DFT results

* Cu-Co-Ni compound CuCoNi2 [R-3m]: EAM (force field) compression modulus 161 GPa
* Cu-Co compound CuCo3 [Cmmm]: MACE-MPA-0 (machine-learned potential) compression modulus 197 GPa
* Na2AgCuO4 (sodium silver copper oxide) [Amm2]: SevenNet-0 (machine-learned potential) compression modulus 40 GPa
* Fe-Co-Pt-Ni compound Fe5Co6Pt2Ni [P4mm]: PET-OMat-S (machine-learned potential) compression modulus 183 GPa
* InAl2As3 [C222]: MACE-MPA-0+D3(BJ) (machine-learned potential) compression modulus 76 GPa
* Zn5S3SeTe [R3m]: PET-OMat-S (machine-learned potential) compression modulus 58 GPa
* Ga4As3Sb [Amm2]: PET-MAD-S 1.6+D3(BJ) (machine-learned potential) compression modulus 62 GPa
* PdCoGeSi [Pmn21]: PET-OMat-S (machine-learned potential) compression modulus 154 GPa
* Sn2GeSiO8 [I-4]: MACE-MPA-0 (machine-learned potential) compression modulus 191 GPa
* Ga4SbP3 [P-43m]: PET-OMAD-S (machine-learned potential) compression modulus 69 GPa
* LaMnGa2 [P4/mmm]: MACE-MPA-0 (machine-learned potential) compression modulus 71 GPa
* Sn2PbSi5 (tin lead silicide) [Cmm2]: GFN1-xTB (tight binding) compression modulus 69 GPa
* Cu2ScAlO4 (copper scandium aluminum oxide) [P-3m1]: GGA-PBE compression modulus 146 GPa
* NbSiC2 [P3m1]: PET-OMat-S (machine-learned potential) compression modulus 186 GPa
* ZnHg3S2Se2 [P3m1]: MACE-MPA-0 (machine-learned potential) compression modulus 44 GPa
* CsCl-type AlNi: rSCAN compression modulus 176 GPa; vs experimental value: bulk modulus = 158 GPa
* GaAlN2 [P3m1]: MACE-MPA-0+D3(BJ) (machine-learned potential) compression modulus 179 GPa
* Ru-Pt compound Ru3Pt [Pm-3m]: GGA-PBE compression modulus 295 GPa
* Sr2MgBiO6 (strontium magnesium bismuth oxide) [Fm-3m]: DFT-LDA compression modulus 128 GPa
* TaTi2NbSi8 (tantalum titanium niobium silicide) [Amm2]: PET-OMAD-S (machine-learned potential) compression modulus 146 GPa
* cubic ZrO2 [Fm-3m]: SevenNet-l3i5 (machine-learned potential) compression modulus 232 GPa; vs experimental value: ZrO2 (cubic, Fm-3m): bulk modulus = 239 GPa (film, nanostructure, nanocrystalline, 5-10 nm grains, stabilizer-free, derived from indentation, nanoindentation)
* NbTaC2 (niobium tantalum carbide) [P4/mmm]: GGA-PBE compression modulus 314 GPa
* Pb2SnTiO6 [P4mm]: r²SCAN+rVV10 compression modulus 136 GPa
* ZnPbSSe [P4/mmm]: MACE-MPA-0 (machine-learned potential) compression modulus 57 GPa